DFT results

| Compound | Space group | Theory | Remark | Average volume per atom [Å³ per atom] | lab value |
|---|---|---|---|---|---|
| Co3 Mo1 W2 | Pmm2, #25 | PBEsol | - | 12.8 | - |
| Nb2 Pd3 | Fmmm, #69 | PBEsol | - | 15.5 | - |
| Ru3Pd3Al5Ga | Cmm2 | r2SCAN | - | 13.7 | - |
| Cu2 Pb3 Ti3 | P6̄2m, #189 | r2SCAN | - | 18.8 | - |
| Au1 Ba2 La1 | P4mm, #99 | PET-MAD-S 1.6 (machine-learned potential) | - | 41.2 | - |
| Ge2 La1 Pd1 Zn1 | I4̄m2, #119 | r2SCAN+SOC | - | 19.3 | - |
| B1 Ga2 In1 P4 | Pm, #6 | GFN1-xTB (tight binding) | - | 20.4 | - |
| Pt3ZnPbSb | Amm2 | PBEsol | - | 19.4 | - |
| Cs1 Hf4 K3 Te8 | R3m, #160 | BEEF-vdW | - | 33.0 | - |
| Al2 Cu2 Ni1 | Cm, #8 | MACE-MPA-0 (machine-learned potential) | - | 12.5 | - |
| As1 Bi6 Sb3 Se4 | P1, #1 | PBEsol | - | 30.3 | - |
| Co1 Ge2 La1 Si1 | Fmm2, #42 | AM05 | - | 17.5 | - |
| TaMoCo5Al | Amm2 | HISS | doubtful: the cell may not be fully relaxed | 11.7 | - |
| Ga3 Ir2 Ni1 Ti3 | P6̄2m, #189 | r2SCAN+rVV10 | - | 14.4 | - |
| InMnGaF6 | P312 | HSE06 | - | 17.1 | - |
| In1 N4 Sc3 | I4/mmm, #139 | PBEsol | - | 11.5 | - |
| Co1 Hf3 Nb1 Sb2 Ti2 | Amm2, #38 | HSE06 | - | 18.9 | - |
| Pb1 Se6 Sn5 | C2/m, #12 | r2SCAN | - | 27.6 | - |
| InSiO3 | P-31m | r2SCAN+D4 | - | 13.2 | - |
| Co2 Fe2 Ni2 Pd1 | Pm, #6 | EAM (force field) | - | 11.8 | - |
| As2 In2 Mg1 Se2 Zn1 | Pm, #6 | r2SCAN | - | 26.7 | - |
| Mg1 Te2 Zn1 | I4̄2d, #122 | r2SCAN | - | 31.1 | - |
| As4 Rh4 Se1 Te3 | R3, #146 | r2SCAN | - | 19.4 | - |
| Cd5 S1 Te4 | Cm, #8 | r2SCAN | - | 33.2 | - |
| Bi1 La2 Sb1 Y2 | Imma, #74 | r2SCAN | - | 32.1 | - |
| Sc2TiZnN | P4/mmm | PET-OMat-S (machine-learned potential) | - | 15.9 | - |
| Cd2 Se1 Te1 | Pmn2₁, #31 | PET-MAD-S 1.6 (machine-learned potential) | - | 31.9 | - |
| Al1 Ba1 O1 Sr2 | P4/mmm, #123 | LDA | - | 27.1 | - |
| Co4 Cr1 | I4/m, #87 | SevenNet-0 (machine-learned potential) | - | 10.5 | - |
| AGS | Fdd2, #43 | PET-OMAD-S (machine-learned potential) | - | 21.0 | AgGaS2 (I-42d): volume = 21.30 Å³/atom (diffraction) |
| YbAu2Si2 | I4/mmm | r2SCAN | - | 18.5 | - |
| BaSrRhGe | R3m | r2SCAN | - | 35.3 | - |